DFT results

With DFT (PBEsol), we obtain for the (11-20) surface plane of MgCdTe2 (magnesium cadmium telluride) (P3m1) (thickness t = 4.6 Å) an ionization energy of 5.81 eV.

Calculations on a (110)-oriented slab of InSb (indium antimonide) (roughly 11 Å in thickness, outermost Sb sites occupied by As) with DFT-LDA yield an ionization energy of 4.82 eV.

With revPBE, we obtain for the (110) surface plane of BeTe (beryllium telluride) (F-43m) (thickness t = 17.8 Å) an ionization energy of 5.20 eV.

With revPBE, we obtain for the (100) surface plane of SiHfO4 (P4/nbm) (thickness t = 7.5 Å) an ionization energy of 7.29 eV.

With PBE0@PBE, we obtain for the (110) surface plane of NaH (sodium hydride) (Fm-3m) (thickness t = 3.4 Å) an ionization energy of 5.39 eV.

Calculations on the (110) surface plane of CsRbCl2 (cesium rubidium chloride) (P4/mmm) (thickness t = 13.5 Å) with DFT (PBEsol) yield an ionization energy of 5.78 eV.

With DFT (PBE), we obtain for the (111) surface of Cs2PtI6 (Fm-3m) (6.5 Å film) an ionization energy of 5.44 eV.

Calculations on the (100) surface plane of AlGa4PAs4 (Imm2) (thickness t = 8.0 Å) with HSE06@PBE yield an ionization energy of 5.50 eV.

With DFT (PBE), we obtain for the (100) surface of La2SnS5 (Pbam) (7.9 Å film) an ionization energy of 6.20 eV.

With DFT (PBE), we obtain for the (100) surface plane of InGaP2 (indium gallium phosphide) (Pmn21) (thickness t = 6.1 Å) an ionization energy of 5.52 eV.

With DFT (PBE), we obtain for the (0001) surface of SiSn (P-6m2) (14.1 Å film, hydrogen-capped) an ionization energy of 4.43 eV.

Calculations on a sheet of SnBiSbTe4 (R3m) (2 layers) with rVV10 (remark: doubtful) yield an ionization energy of 5.07 eV.

Calculations on a freestanding sheet of Ga2SeS (R3m) (3 ML) with rev-vdW-DF2 (remark: doubtful) yield an ionization energy of 5.17 eV.

With DFT (PBE), we obtain for the (11-20) surface of AlBN2 (P3m1) (7.1 Å film) an ionization energy of 5.01 eV.

With DFT-LDA, we obtain for a freestanding sheet of WS2 (tungsten sulfide) (P63/mmc) (1L) an ionization energy of 5.95 eV. In the lab, WS2 (R3m) shows an ionisation energy of 5.74 eV (film, 1 layer).

With HSE06@PBE, we obtain for the (010) surface plane of Cd3SSeTe (Cm) (thickness t = 8.7 Å) an ionization energy of 6.16 eV.

Calculations on the (11-20) surface plane of SrCd2Sb2 (strontium cadmium antimonide) (P-3m1) (thickness t = 9.6 Å) with DFT (PBE) yield an ionization energy of 3.99 eV.

With PBE+D3(BJ), we obtain for a freestanding sheet of YLaGeI2 (R3m) (2 ML) (remark: doubtful) an ionization energy of 4.80 eV.

Calculations on the (100) surface plane of HfNF (Pmn21) (thickness t = 8.3 Å) with DFT (PBEsol) yield an ionization energy of 4.38 eV.

Calculations on a freestanding sheet of SnSb2Te4 with PW91 yield an ionization energy of 5.03 eV.

Calculations on the (010) surface plane of M'-type TaYO4 (thickness t = 5.4 Å) with DFT (PBEsol) yield an ionization energy of 7.70 eV.

Calculations on a freestanding sheet of HfZr2S6 (hafnium zirconium sulfide) with DFT (PBE) yield an ionization energy of 6.44 eV.

With DFT (PBE), we obtain for the (11-20) surface plane of Sn2SSe (R-3m) (thickness t = 4.2 Å) an ionization energy of 4.85 eV.

With HSE03, we obtain for the (010) surface plane of InAlP2 (indium aluminum phosphide) (Pmc21) (thickness t = 13.8 Å) an ionization energy of 5.72 eV.

With DFT-LDA, we obtain for a freestanding sheet of Mo3SeS5 (Cm) (1L) (remark: doubtful) an ionization energy of 5.75 eV.

Calculations on the (100) surface plane of Cu3In2AlO6 (copper indium aluminum oxide) (C2/m) (thickness t = 14.3 Å) with DFT-LDA yield an ionization energy of 6.11 eV.

Calculations on the (11-20) surface plane of LiNbS3 (lithium niobium sulfide) (R-3) (thickness t = 6.1 Å) with DFT (PBEsol) yield an ionization energy of 6.42 eV.

Calculations on a neutral Ga-on-In antisite (site 2 of 4) in a sheet of In4Ga2Se5S (36-atom cell) with HSE06@PBE (remark: doubtful) yield an ionization energy of 6.32 eV.

With HSE06@PBE, we obtain for the (111) surface of Cs2SnI6 (Fm-3m) (20.9 Å film) an ionization energy of 6.34 eV. Experiment gives Cs2SnI6 (Fm-3m) an ionisation energy of 5.92 eV (approximate value, X-ray photoelectron spectroscopy).

With rev-vdW-DF2, we obtain for the (100) surface of LiBiSeTe (Pmn21) (4.4 Å film) an ionization energy of 5.00 eV.

With PBE+D4, we obtain for a (10-10)-oriented slab of ZnO (zinc oxide) (~8 Å thick) an ionization energy of 5.89 eV.

With RPBE+D3, we obtain for the (010) surface plane of Sb2SeTe2 (Cm) (thickness t = 8.4 Å) an ionization energy of 4.60 eV.